Calculated properties

HSE06 hybrid DFT run on Fe₂SbTe (space group P-6m2, no. 187), under uniaxial strain of +0.8% in the [0001] direction finished: magnetic moment per atom = 1.1 μ_B/atom
mBJ run on Ni4TiGeO8 (space group F-43m) (remark: not the ground state) finished: maximum site-projected spin moment = 1.762 Bohr magnetons
GW (G0W0@PBE) run on zinc silicon nitride (space group P3m1, no. 156), under biaxial strain of +1.5% in the (0001) plane finished: calculated band gap = 1.8 eV
r2SCAN meta-GGA run on BiAlO₃ (space group P6₃/mmc, no. 194) finished: calculated band gap = 1.8 eV
r2SCAN+D4 run on Al4TeSeS2 (space group P3m1), +3% uniaxial strain along [11-20] finished: orientationally averaged effective hole mass (harmonic average) = 0.308 mₑ
GFN1-xTB (tight binding) run on ordered Sn₀.₂Si₀.₈C (space group R3m, no. 160) finished: electron band mass = 0.60 mₑ
DFT (PBE) run on CoFe (space group R-3m), started as CuPt type finished: ΔE_f = 0.1 eV atom⁻¹
DFT-LDA run on bridgmanite (magnesium metasilicate), under uniaxial strain of -0.75% in the [100] direction finished: V/N = 8 Å3/atom [measured: unstrained MgSiO3 (Pnma): volume 8.12 Å³/atom (diffraction)]